Formula	Symmetry	Method	Bulk modulus in HSE06 [GPa]	Shear modulus in HSE06 [GPa]	Young's modulus in HSE06 [GPa]	experimental value
Bi4Pd4Zr3	I-42m	HSE06	102.8	41	108	-
crednerite (MnCuO2)	-	HSE06	120	46	122	bulk modulus 116 GPa (monoclinic distorted delafossite, powder, synchrotron XRD in diamond anvil cell)
zircon-type CeSiO4	-	HSE06	177	66	175	bulk modulus 171 GPa (zircon, powder, 300 K, high-pressure synchrotron XRD)
ordered GaSb0.125As0.875	F-43m	HSE06	69	45	111	-
ordered GaSb0.25As0.75	P-43m	HSE06	66	44	107	-
PbCa2SiN4	I-42m	HSE06	120.8	29	82	-
NiP4O11	P21/c	HSE06	34	31	71	-
V2Al4O9	P-3c1	HSE06	249	105	277	-
AlAcO3	Pm-3m	HSE06	204	136	333	-
ilmenite-type TiZnO3	-	HSE06	192	60	163	-
chalcopyrite CdSiAs2	-	HSE06	69	36	91	-
Nb2La3N6	I4/mmm	HSE06	168	84	215	-